Computed values

Formula & Space group & System & expt. & Method & Result \\
\hline
Al$_{5}$MoRh$_{4}$ & P4/mmm & same cell size and shape as Ti$_{5}$MoRh$_{4}$ & - & PET-OMat-S (machine-learned potential) & elastic stiffness coefficient c$_{11}$ 132.5 GPa; elastic stiffness coefficient c$_{12}$ 134.4 GPa; elastic stiffness coefficient c$_{13}$ 87.25 GPa; elastic stiffness coefficient c$_{33}$ 226.9 GPa; elastic stiffness coefficient c$_{44}$ 72.80 GPa \\
NiCu5Sn2 & Pmm2 & - & - & r2SCAN meta-GGA & density of states within about 0.2 eV of the Fermi energy 0.330 states/eV per atom \\
cubic Laves phase TiCr$_{2}$ & - & pressurized to 4 GPa & TiCr2 (P63/mmc) at ambient pressure: volume 14.05 Å³/atom (diffraction) & r2SCAN meta-GGA & atomic volume 13 Å^3/atom \\
Mg$_{2}$HgCdSe$_{4}$ & P3 & - & - & PET-OMat-S+D3(BJ) (machine-learned potential) & polycrystalline shear wave velocity 1.678 km/s; elastic Debye temperature θ$_{D}$ 186.6 K \\